First-principles data

* BaNi2P2O8 (space group R-3): PW91 largest spin moment on one atom 1.567 μB; vs expt.: ordered moment 2 μB (for Ni, 4.2 K, neutron diffraction)